1. FeNi5 [P-62m], keeping the PdNi5 lattice: DFT-PBEsol magnetic moment 1.0 μB per atom
2. hafnium germanate [P2_1/c]: MACE-MPA-0 (machine-learned potential) bulk modulus 185 GPa; vs experiment: HfGeO4 (I41/a): bulk modulus 242 GPa (high-pressure angle-dispersive powder X-ray diffraction)
3. Ti2ZnGa [P4/mmm], +3.6% (001) biaxial strain, out-of-plane dimension fixed: DFT-r2SCAN density of states within about 0.2 eV of the Fermi level 0.851 states/eV per atom, energy relative to the unstrained cell 27.73 meV/atom, mean in-plane stress, positive in tension 8.039 GPa
4. rutile magnesium difluoride, +3% (110) biaxial strain, out-of-plane dimension fixed: DFT-r2SCAN lowest optical phonon at the zone centre (negative if imaginary) 105.2 cm⁻¹, mean electronic relative permittivity 1.940, long-wavelength refractive index (mean over directions) 1.393; vs experiment: unstrained MgF2 (P42/mnm): refractive index 1.38 (at 500 nm); unstrained MgF2 (rutile, P42/mnm): electronic permittivity 1.9